With rev-vdW-DF2, we obtain for NbMoSSe3 (space group P3m1) (+1% biaxial strain in the (0001) plane) a cell parameter a of 3.372 Å, a cell length c of 12.68 Å, a calculated density of 6.090 g/cm³, a mean nearest-neighbour (NN) spacing of 2.539 Å, a shortest bond length from Mo to its first coordination sphere of 2.448 Å and a longest Mo bond length in the first coordination shell of 2.564 Å.

Calculations on zirconium nitride (ZrN) (space group P63/mmc) with r²SCAN yield a lowest zone-centre optic mode frequency (negative when imaginary) of 128.7 cm^-1.

With LAK, we obtain for rock-salt BaSe (space group Fm-3m) (at 1 GPa) (remark: without LO-TO splitting) a highest optical phonon frequency at Γ of 111 cm^-1. Measurements on BaSe (Fm-3m) at ambient pressure find a highest zone-centre phonon of 100 cm⁻¹ (infrared reflection TO mode).

With PBE+D3(BJ), we obtain for In4AlGaSe3S3 (space group Cm) (+2% isotropic strain within the (001) plane) (remark: doubtful) a m_e* of 0.23 m_0.

Calculations on titanium disilicide (TiSi2) (space group Immm) with LDA (remark: doubtful: it includes the strain energy of another functional's geometry) yield a ΔH_f of -0.5 eV/atom. Experimentally, TiSi2 (Fddd) has a formation enthalpy of -171 kJ/mol, or -0.591 eV/atom (solute-solvent drop calorimetry).

With PBE+D3(BJ), we obtain for HgZnPI (space group Pmm2) (-1% biaxial strain in the (001) plane) a calculated E_gap of 1.2 eV.

With PET-OMat-S (machine-learned potential), we obtain for Pd5RuGe3 (space group Amm2) a K_0 of 155 GPa.

With HSE06@PBE, we obtain for GaAl2N3 (space group P-3m1) (-1.2% isotropic strain within the (0001) plane) a calculated E_gap of 3.4 eV. As measured, GaAl2N3 (alloy, P63mc) has a band gap of 4.87 eV (film, optical transmittance and reflectance).

Calculations on Tm4NiCd (space group F-43m) with GGA-PBE yield a mean atomic volume of 25 Å³ per atom.

With MACE-MPA-0 (machine-learned potential), we obtain for K3Mo2OBr10 (space group I4/mmm) an elastic stiffness coefficient c44 of 3.85 GPa.

Calculations on Ba4Fe2O7 (space group P21/c) with PBE+U yield a mean atomic volume of 17 Å³ per atom.

Calculations on MgCd2Hg3S6 (space group P3m1) with SevenNet-l3i5 (machine-learned potential) yield a G_VRH of 14.90 GPa, a Young's modulus E in the Hill approximation of 40.68 GPa, an elastic stiffness coefficient c11 of 74.86 GPa, an elastic stiffness coefficient c12 of 40.99 GPa, an elastic stiffness coefficient c13 of 35.41 GPa and an elastic stiffness coefficient c33 of 77.17 GPa.